Simulation summary

Calculations on CaNb2O4 (space group Pbcm) with PBE0 yield a calculated band gap Eg of 2.77 eV.

Calculations on Li₂ZnSiTe₄ (space group I4̄2m) with r2SCAN yield a highest principal lattice thermal conductivity (LTC) at 300 K from an r2SCAN phonon BTE calculation of 6.95 W/(m K) and a lattice thermal conductivity enhancement on isotopic purification at 300 K (r2SCAN) of 3.8 %.

With r2SCAN, we obtain for ScNb₃C₄ (space group Cmmm) a mass per unit volume of 6.74 g/cm³, an energy above the convex hull of competing phases of -5 meV per atom, an atomization energy per atom of 7.45 eV/atom and a D(EF) of 0.29 per eV per atom.

With r2SCAN+rVV10, we obtain for Rb2PbO3 (space group Cmc21) a total magnetic moment per atom of 0.00 Bohr magnetons per atom.

With HSE06, we obtain for CaIn₂P₂ (space group P6₃/mmc) a V/N of 24.8 Å³/atom. Experimentally, it has a volume of 24.39 Å³/atom (90 K, diffraction).

With r2SCAN, we obtain for RhSnS (100) (space group P2₁/c) a surface energy of 1.00 J m⁻².

With rev-vdW-DF2, we obtain for antifluorite magnesium silicide a V/N of 21.3 Å³/atom. Measurements on it find a volume of 21.22 Å³/atom (diffraction).

With r2SCAN, we obtain for indium antimonate (InSbO₄) (space group P2₁/c) an elastic shear modulus of 91 GPa and an elastic modulus of 235 GPa.